Simulation summary

Task: estimate the PBE result for a neutral native P interstitial in ordered In0.25Al0.75P in P3m1 (32-atom supercell, elemental reference states).
Answer: defect formation energy 2.93 eV

Q: What does r²SCAN give for neutral Sn on the Ge site (site 3 of 9) in ordered Sn0.1Ge0.9 in R3m (30-atom host supercell, Sn-rich regime) (remark: doubtful: it includes the strain energy of another functional's geometry)?
A: The defect formation energy is 0.21 eV.

Task: estimate the PBEsol result for a S substitutional on N in In2NSb in P-4m2 (on 1 of 8 sublattice sites).
Answer: substitutional energy -1.70 eV

Q: What does HSE06@PBE give for GaAl2LuO6 in Cm?
A: The calculated E_g is 5.04 eV.

Task: estimate the PBEsol result for the ordered Sc0.5Ga0.5N(001) surface in Fd-3m (t_film = 6.5 Å).
Answer: ⟨d_NN⟩ 2.132 Å, film thickness measured between the outermost atomic centers 4.397 Å and shortest interatomic contact 2.107 Å

Task: estimate the optB88-vdW result for a 2D slab of PtSnZr2S8 in C2/m (1 ML) (remark: doubtful).
Answer: electron band mass 0.55 mₑ

Q: What does r²SCAN give for neutral H in an interstitial position in Y2O3 in R-3c (30-atom host supercell, Y-rich regime)?
A: The defect formation energy is 2.36 eV.

Q: What does SevenNet-0 (machine-learned potential) give for PtPd3Te4 in P-3m1 (remark: without LO-TO splitting)?
A: The highest Γ-point phonon frequency is 110 cm⁻¹.

Q: What does revPBE+D3(BJ) give for the ordered Ge0.5Si0.5O2(010) surface in P2_1/c (t_film = 8.7 Å) (remark: doubtful: it includes the strain energy of another functional's geometry)?
A: The surface energy is 1.39 J/m².

Task: estimate the vdW-DF-cx result for the (11-20) surface of BaZrPI in R3m (8.1 Å film).
Answer: vacuum work function 2.38 eV

Task: estimate the rVV10 result for a 2D slab of MgSnO2 in Aem2 (layer count 2).
Answer: calculated minimum vertical band gap 1.984 eV

Q: What does AM05 give for Cr2S3 in R-3?
A: The largest atomic spin magnetic moment is 2.410 μ_B.
As measured, Cr2S3 (R-3) has an ordered moment of 1.36 μB (β, for Cr, 4.2 K, Cr II site).

Q: What does LDA give for neutral Se on the W site in WNbS3Se in P3m1 (24-atom supercell, elemental reference states) (remark: doubtful: it includes the strain energy of another functional's geometry)?
A: The defect formation energy is 5.15 eV.

Task: estimate the PBE result for monoclinic GaAlO3 in C2/m (remark: doubtful: it includes the strain energy of another functional's geometry).
Answer: ΔH_f -2.30 eV per atom

Task: estimate the PBE result for a (11-20)-cut slab of WZrC2 (about 9 Å thick, orientation given in the ordered crystal's axes, with molybdenum in place of the outermost tungsten).
Answer: electronic DOS in a window of about ±0.2 eV centered on the Fermi energy 0.584 states/eV per atom

Task: estimate the LDA result for 4H-SnS2.
Answer: calculated E_g 0.82 eV
In experiments on it, the band gap is 2.22 eV (4-layer polytype, optical absorption).

Q: What does PBE give for Al3GaP2Sb2 in R3m?
A: The modulus of rigidity (Hill average) is 26.83 GPa, the E_VRH is 69.88 GPa, the single-crystal elastic constant C11 is 91.25 GPa, the single-crystal elastic constant C12 is 51.14 GPa and the single-crystal elastic constant C13 is 30.16 GPa.

Task: estimate the r2SCAN+D3(BJ) result for the GaIn2P3(100) surface in I-4m2 (t_film = 8.1 Å).
Answer: VBM depth below vacuum 5.43 eV

Task: estimate the PBEsol result for the L10-ordered GaMn(110) surface (t_film = 3.8 Å).
Answer: net magnetic moment μ 1.61 Bohr magnetons per atom

Q: What does PBEsol give for the tetragonal GeO2(100) surface (t_film = 11.1 Å)?
A: The surface energy is 1.05 J/m².

Task: estimate the HSE06@PBE result for the ordered Mg0.5Cd0.5Se(11-20) surface in R3m (t_film = 6.5 Å).
Answer: calculated minimum vertical band gap 2.842 eV

Task: estimate the GLLB-SC result for P2S3 in P-1.
Answer: directional harmonic mean hole mass ⟨1/m_h*⟩⁻¹ 1.050 mₑ

Task: estimate the PBE0@PBE result for the monoclinic KO3Cl(010) surface in P2_1/m (t_film = 8.4 Å).
Answer: VBM depth below vacuum 8.11 eV

Q: What does PBE+D3(BJ) give for the (11-20) surface of CdZnTe2 in R3m (6.8 Å film)?
A: The conduction band minimum below the vacuum level is 3.36 eV.

Task: estimate the PET-OMat-S (machine-learned potential) result for the (10-10) surface of SiGe5C6 in P31m (14.3 Å film).
Answer: surface energy 1.08 J/m²

Task: estimate the PBE result for V substituting for W in Na2WO4 in Fd-3m (1 in 4).
Answer: lattice constant a 9.215 Å, average nearest-neighbor distance at the 4-coordinate dopant site 1.732 Å and relative change in mean atomic volume -1.109 %

Task: estimate the PBE result for the NbTaAsP(010) surface in Imm2 (t_film = 6.8 Å).
Answer: electronic DOS in a window of about ±0.2 eV centered on the Fermi energy 0.636 states/eV per atom

Task: estimate the PBE+D3 result for ordered ZnSe0.5Te0.5 in P3m1.
Answer: electron band mass 0.10 mₑ

Q: What does PBEsol+D3 give for chalcopyrite CuInS2 in I-42d (remark: doubtful: it includes the strain energy of another functional's geometry)?
A: The ΔH_f is -0.58 eV per atom.
Experiment gives it a formation enthalpy of -222 kJ/mol (give or take 0.034, from 902 to 1,110 K, by Knudsen-cell mass spectrometry).

Q: What does HSE06@PBE give for an As substitutional on P in cristobalite-like BPO4 (on 1 of 5 sublattice sites)?
A: The calculated widest band gap in the vicinity of the Fermi level is 7.897 eV and the calculated E_gap (HOMO-LUMO) is 7.897 eV.

Task: estimate the LDA result for GaAlCdSe4 in I-4.
Answer: ΔH_f -0.69 eV per atom

Task: estimate the r2SCAN+rVV10 result for TiSi in Cmmm.
Answer: electronic DOS in a window of about ±0.2 eV centered on the Fermi energy 0.507 states/eV per atom